First-principles data

formula  symmetry  method  compression modulus [GPa]  measured
WTa5  C2/m  r2SCAN  216  -
orthorhombic rhodium silicide  -  r2SCAN  212  -
GaCdAgTe3  Cc  r²SCAN+rVV10  46  -
Zr3GaN4  Pm-3m  r²SCAN+rVV10  240  -
K2GeAs2  Ibam  r2SCAN  22  -
DySbTe2Se  R3m  r²SCAN+rVV10  32  -
Ti4CoBi2  I4/mcm  r²SCAN+rVV10  89  -
cadmium arsenate  P2_1/c  r²SCAN+rVV10  58  -
HfSb  P2_13  r2SCAN  117  -
LTO NiLa2O4  -  r2SCAN  141  -
Ni6CoZr2  C2/m  r2SCAN  188  -
SnTeS  P2_1/c  r²SCAN+rVV10  14  -
TaZrN  P4/nmm  r2SCAN  225  -
2H-molybdenum diselenide  -  r²SCAN+rVV10  50  bulk modulus 45.7 GPa (2H, high-pressure X-ray diffraction)
NbInSrBaO6  F-43m  r2SCAN  159  -
W13Ti3  Amm2  r2SCAN  272  -
Mo8CdEu4Cs3O32  P1  r2SCAN  38  -
Mo3KTe3  P6_3/m  r²SCAN+rVV10  36  -
Sc4ZrO  R-3m  r2SCAN  81  -
Na2SiOS2  Cmc2_1  r2SCAN  29  -
CuNa3Cl4  Pmn2_1  r2SCAN  23  -
Ni2Hf3Si3  Cmcm  r2SCAN  180  -
AlCa3Na3Sb4  P6_3mc  r²SCAN+rVV10  34  -
TiNi2Si  Pnma  r2SCAN  193  -